Calculated properties

When Ga(CO3)F (space group Pnma) is calculated with r2SCAN+rVV10, the volume is 11 Å³/atom.
We ran r2SCAN on Cu$_2$RuO$_6$ (space group P$\bar{1}$) and found that its volume is 11 Å³/atom.
We ran r2SCAN on AlSi$_3$C$_3$N (space group R3m) and found that its volume is 10 Å³/atom.
We ran r2SCAN on FeAl2Ge (space group Amm2) and found that its volume is 15 Å³/atom.
When ZnNiSb$_2$S$_5$ (space group Pbcm) is calculated with r2SCAN+rVV10, the volume is 20 Å³/atom.
When LiNiO2 (space group I41/amd) is calculated with r2SCAN+U, the volume is 8 Å³/atom.
We ran r2SCAN+rVV10 on Pd$_5$As$_3$ (space group Pbam) and found that its volume is 16 Å³/atom.
When BaYCuTe$_3$ (space group Cmcm) is calculated with r2SCAN+rVV10, the volume is 31 Å³/atom. Experimentally, it has a volume of 30.44 Å³/atom (diffraction).
We ran r2SCAN on WRu3 (space group Pmm2) and found that its volume is 14 Å³/atom.
When LaBi$_3$O$_6$ (space group P6/mmm) is calculated with r2SCAN+rVV10, the volume is 17 Å³/atom.
We ran r2SCAN on CoRu$_3$As$_8$ (space group P2/m) and found that its volume is 17 Å³/atom.
When HgNiSe2 (space group P1) is calculated with r2SCAN+rVV10, the volume is 21 Å³/atom.
When PdTe (space group P2$_1$/c) is calculated with r2SCAN+rVV10, the volume is 22 Å³/atom. Measurements on PdTe (P63/mmc) find a volume of 21.17 Å³/atom (diffraction).
We ran r2SCAN+U+rVV10 on SnV2O5 (space group P21/c) and found that its volume is 11 Å³/atom.
We ran r2SCAN on MgAl$_3$GeN$_5$ (space group Pc) and found that its volume is 11 Å³/atom.
When Cu$_3$InO$_6$ (space group C2/m) is calculated with r2SCAN, the volume is 11 Å³/atom.
When FeCoAl$_3$ (space group P2/m) is calculated with r2SCAN, the volume is 13 Å³/atom.
When V$_4$InSn$_7$ (space group Amm2) is calculated with r2SCAN, the volume is 22 Å³/atom.
We ran r2SCAN on Li$_3$Sc$_5$Ga$_3$H$_5$ (space group Imm2) and found that its volume is 14 Å³/atom.
We ran r2SCAN on HfCuAg$_2$ (space group Pmmn) and found that its volume is 17 Å³/atom.
We ran r2SCAN on Rh$_3$Si$_5$ (space group C2/m) (spin-restricted) and found that its volume is 15 Å³/atom.
When Sr(VO)2(PO4)2 (space group Fdd2) is calculated with r2SCAN+U, the volume is 12 Å³/atom. Measurements on it find a volume of 11.50 Å³/atom (293 K, diffraction).
When WMo$_4$ReC$_6$ (space group P$\bar{6}$2m) is calculated with r2SCAN, the volume is 10 Å³/atom.
When LaFeF$_6$ (space group C2/m) is calculated with r2SCAN+U, the volume is 14 Å³/atom.